Simulation summary

Calculations on RhSi (#14) with DFT (r2SCAN) yield an average volume per atom of 13.2 A^3/atom. In experiments on RhSi (P21/c), the volume is 13.04 Å³/atom (diffraction).